First-principles data

| compound | space group | system | method | remark | result | measured |
|---|---|---|---|---|---|---|
| Si3CGe2 | P3m1 | Sb-for-Ge substitution (Sb_Ge) (site 1 of 2), 1 in 8 | r2SCAN | - | DOS near EF (about ±0.4 eV) 0.148 states/eV per atom | - |
| SnGeSSe3 | C2/m | neutral vacant Se site (Va_Se) (site 3 of 3), 24-atom cell, from the pure elements | HSE06+D3(BJ) | doubtful: it includes the strain energy of another functional's geometry | E_form 1.0 eV | - |
| Hg3Zn4S7 | I-4m2 | - | r2SCAN | - | a-axis length 3.938 Å; c-axis lattice parameter 39.93 Å | - |
| plutonium triiodide (PuI3) | Cmcm | sheet, 2 layers | rVV10 | - | largest local magnetic moment (spin contribution) 4.974 μ_B | - |
| LaY2Fe4Ni5 | C2 | - | MACE-MPA-0 (machine-learned potential) | - | bulk modulus 107 GPa | - |
| Hf6CuTe2 (10-10) surface | P-62m | 19.5 Å film | r2SCAN | - | average nearest-neighbour interatomic distance 2.790 Å; vertical distance between the film's topmost and bottommost nuclei 17.76 Å; minimum distance between any two atoms 2.589 Å | - |
| In8Te4Se3S | Pm | neutral Te vacancy (site 1 of 4), 32-atom cell, from the pure elements | r2SCAN+D4 | doubtful: it includes the strain energy of another functional's geometry | E_form 2.1 eV | - |
| SrLa3Au4 | P4/mmm | neutral Sr-on-La antisite (Sr_La) (site 2 of 3), 32-atom cell, from the pure elements | r2SCAN | - | E_form 0.0 eV | - |
| α-tungsten monoboride (100) surface | - | 7.8 Å film | PBEsol | - | E_surf 4.0 J/m^2 | - |
| InGa4Al3As8 | Pm | Fe substituting for Ga (site 4 of 4), 1 in 16 | PBEsol | doubtful: the moment doesn't fit the electron count, so bands are partly filled on this k-mesh | net spin magnetisation per cell 4.58 μ_B; largest local magnetic moment (spin contribution) 3.224 μ_B | - |
| Ba3La4O9 | R3 | S-for-O substitution (S_O) (site 3 of 3), 1 in 18 | HSE06 | - | calculated widest DOS gap near the Fermi level EF 4.194 eV; calculated E_LUMO − E_HOMO 4.194 eV | - |
| RbZn2BO3Br2 | R32 | Cl-for-Br substitution (Cl_Br), 1 in 8 | r2SCAN+D4 | - | calculated widest DOS gap near the Fermi level EF 4.333 eV; calculated E_LUMO − E_HOMO 4.333 eV | undoped RbZn2BO3Br2 (R32): optical gap 5.79 eV (UV absorption edge) |
| Sc6Ir5Pt (010) surface | Cmmm | 13.3 Å film | r2SCAN | - | DOS near EF (about ±0.2 eV) 0.621 states/eV per atom | - |
| Y6RuIn2 | P31m | Ge-for-In substitution (Ge_In), 1 in 6 | HISS | doubtful: the cells may differ in a second way, such as a distortion that only some of them made, so their differences needn't come from the stated change | DOS near EF (about ±0.4 eV) 0.724 states/eV per atom | - |
| SnGe4S3Te2 | R3m | - | r2SCAN | doubtful: it includes the strain energy of another functional's geometry | ΔEf -0.1 eV per atom | - |
| HfTa2Nb2 | R-3m | (10-10) surface, 10.9 Å film | r2SCAN | - | DOS near EF (about ±0.2 eV) 1.187 states/eV per atom | - |